DFT results

* NiAl₂S₄ [C2/m]: DFT-HSE06 (remark: not the ground state; doubtful: it includes the strain energy of another functional's geometry) formation energy -0.85 eV atom⁻¹
* Ag₅SbO₄S [P4/nmm], with the lattice vectors of Ag₅SbO₄Se: DFT-r2SCAN average nearest-neighbour interatomic distance 2.165 Å, average S-site bond length (4 nearest neighbors) 2.453 Å
* V₂CSb [P6₃/mmc]: PET-OMat-S (machine-learned potential) elastic stiffness constant C44 61.56 GPa, Voigt-Reuss-Hill Poisson ratio ν_VRH 0.319, aggregate compressional wave velocity VP 5.630 km s⁻¹, transverse acoustic velocity vT in polycrystalline form 2.902 km s⁻¹, elastic Debye temperature θD 405.0 K
* LuBiC3N6 [R3], -1% biaxial strain in the (0001) plane: r²SCANh theoretical lowest direct bandgap 3.964 eV
* cadmium dibromide (CdBr₂), two-dimensional structure, uniaxial strain εyy = +2%, y in-plane and ⊥ shortest lattice vector: BLYP lowest zone-centre optic mode frequency (negative when imaginary) 61.07 1/cm
* Mg₄In₄Sn [Cm]: OFR2 near-Fermi-level density of states (DOS, window half-width ≈ 0.2 eV) 0.414 states/eV per atom
* Mg₂ScZn [I4/mmm]: DFT-HSE06 (remark: doubtful: it includes the strain energy of another functional's geometry) formation energy -0.18 eV atom⁻¹
* Ti₂NbMoS₈ [Pmm2], ε = +2% along [100], all other strain components zero: optB88-vdW theoretical Eg 0.00 eV
* Ti2Co3Ni2Al3 [P4mm], at 2 GPa: DFT-PBEsol volume strain εV -0.993 %
* CsInI₃ [R-3], biaxial ε∥ = -0.75%, (0001) plane: DFT-PBEsol εzz (z normal to the (0001) plane) 0.932 %
* LiAg₂PSe₄ [I-4]: PET-MAD-S 1.6 (machine-learned potential) elastic stiffness constant C44 15.99 GPa, Voigt-Reuss-Hill Poisson ratio ν_VRH 0.359, aggregate compressional wave velocity VP 3.451 km s⁻¹, transverse acoustic velocity vT in polycrystalline form 1.618 km s⁻¹, elastic Debye temperature θD 187.6 K
* CeIr₃B [Pm-3m]: SevenNet-l3i5 (machine-learned potential) formation energy -0.59 eV atom⁻¹
* Mg₃Cd₂ZnO₆ [P3m1]: DFT-PBEsol crystal density 4.787 g cm⁻³, average nearest-neighbour interatomic distance 2.015 Å, unit-cell edge length a 3.354 Å, c-axis length 16.35 Å, average O-site bond length (4 nearest neighbors) 2.055 Å
* CuNCO [Cm], ε = +3.6% along [010], all other strain components zero: DFT-HSE06 theoretical lowest direct bandgap 4.307 eV
* Sc3Co2Ga [P4/mmm], spins ferromagnetic: WC (remark: doubtful: it includes the strain energy of another functional's geometry) formation energy -0.46 eV atom⁻¹
* UCo₅Si₃ [P4/mmm]: DFT-PBEsol mean atomic volume 12.2 Å3/atom
* ZrTe3Se [Ama2]: optB88-vdW mean atomic volume 30.9 Å3/atom
* SrPdNiBiSb [P4/nmm]: DFT-r2SCAN near-Fermi-level density of states (DOS, window half-width ≈ 0.2 eV) 0.507 states/eV per atom
* manganese metagermanate ilmenite, biaxial ε∥ = -0.5%, (0001) plane: DFT-PBEsol theoretical Eg 1.00 eV
* Ti₅Mo₄ [P-3m1], biaxial ε∥ = -1.2%, (10-10) plane: DFT-HSE06 near-Fermi-level density of states (DOS, window half-width ≈ 0.2 eV) 0.749 states/eV per atom, ΔE vs. the undeformed cell 3.796 meV/atom, mean biaxial stress (tension positive) -3.235 GPa
* Sr₂ZrNi₃Sb₄ [P-4m2]: MACE-MPA-0 (machine-learned potential) lowest zone-centre optic mode frequency (negative when imaginary) 22.35 1/cm
* BaLaS2Br [P4/nmm]: PET-MAD-S 1.6 (machine-learned potential) bulk modulus B 34 GPa
* bismuth sulphide (Bi₂S₃) [Pccn]: DFT-PBEsol theoretical Eg 1.15 eV; vs experimental value: Bi2S3 (orthorhombic, Pnma): band gap = 1.3 eV
* α′-Ag₃In [Pm-3m]: LDA (VWN) theoretical Eg 0.00 eV
* Ru₂PtPdNi₄ [Pmm2], biaxial ε∥ = -2%, (010) plane: DFT-r2SCAN near-Fermi-level density of states (DOS, window half-width ≈ 0.2 eV) 1.587 states/eV per atom, ΔE vs. the undeformed cell 9.626 meV/atom, mean biaxial stress (tension positive) -6.485 GPa
* ScGaInBN4 [Pm]: DFT-r2SCAN crystal density 5.298 g cm⁻³, average nearest-neighbour interatomic distance 1.816 Å, unit-cell edge length a 5.046 Å, cell length b 3.242 Å, c-axis length 5.679 Å, cell angle beta (conventional cell) 90.87 deg
* Pb₄HgS₅ [I4/mmm]: DFT-r2SCAN (remark: doubtful: the gap is so narrow that the bands may be inverted) directionally averaged hole effective mass (harmonic mean) 0.260 m_0
* HfSb [P4/nmm]: DFT-r2SCAN near-Fermi-level density of states (DOS, window half-width ≈ 0.2 eV) 0.522 states/eV per atom, mean Fermi velocity ⟨vF⟩ 5.405 10⁵ m/s, energy relative to the P63/mmc phase 21.72 meV/atom
* ZnHg₃S₂Se₂ [Fmm2]: DFT-PBEsol shear modulus (VRH average) 17.70 GPa, E_VRH 48.29 GPa, Voigt-Reuss-Hill Poisson ratio ν_VRH 0.364, aggregate compressional wave velocity VP 3.374 km s⁻¹, transverse acoustic velocity vT in polycrystalline form 1.562 km s⁻¹, elastic Debye temperature θD 178.1 K
* C₄H₁₂I₄N₂ [P-1]: GW (G0W0@r²SCAN) theoretical Eg 3.87 eV
* Y6AlN7 [I4/mmm]: PET-OMat-S (machine-learned potential) mean atomic volume 14.1 Å3/atom
* Mn2CoInN [P4/mmm], +2% biaxial strain in the (001) plane: MN15-L theoretical Eg 0.00 eV